Compound  Symmetry  Case  Method  Remark  Result  expt.
TiMnPtIn  F-43m  on the lattice of TiMnPtAl  TASK  doubtful  magnetic moment 0.7 μB/atom  -
MnAu3  Pm-3m  -  r2SCAN meta-GGA  not the ground state  magnetic moment 1.2 μB/atom  -
WNbRu4Co2  Pmm2  -  SevenNet-0 (machine-learned potential)  -  lowest optical phonon at the zone centre (negative if imaginary) 70.80 cm⁻¹  -
AgInSe₂ (silver indium selenide)  R3m  -  HSE06 hybrid DFT  -  calculated band gap 0.0 eV  AgInSe2 (I-42d): band gap 1.22 eV (single crystal, 295 K, optical absorption edge)
IrNi₆Pt  P4/mmm  -  r2SCAN meta-GGA  -  volume 12 Å³/atom  -
U₃O₈ (triuranium octoxide)  Cmmm  -  WC  -  magnetic moment 0.2 μB/atom  -
Pb₄SSe₂Te  Cmme  -  HSE06 hybrid DFT  -  median energy of the optical transitions 2.920 eV  -
As₂BrCa₄I  R3̄m  -  PET-MAD-S 1.6 (machine-learned potential)  -  volume 30 Å³/atom  -
CsRbAuBr4  Pmmm  -  DFT-LDA  doubtful: it includes the strain energy of another functional's geometry  formation energy -1.3 eV/atom  -
NiAs-type magnesium telluride  P6₃/mmc  +2% [112̄0] uniaxial strain, lateral dimensions fixed  r2SCAN meta-GGA  -  electron effective mass 0.29 m_e  -
AsAu₄Bi₂Ca₄P  P3m1  -  r2SCAN meta-GGA  -  density 8.410 g/cm³; mean distance to the nearest neighbour 2.838 Å; lattice constant a 4.571 Å; lattice constant c 16.07 Å; mean distance from the Ca site to its first shell of neighbours 3.349 Å  -
C6H2B2Cl2O4  P-1  -  HSE06+D3  -  calculated band gap 4.6 eV  -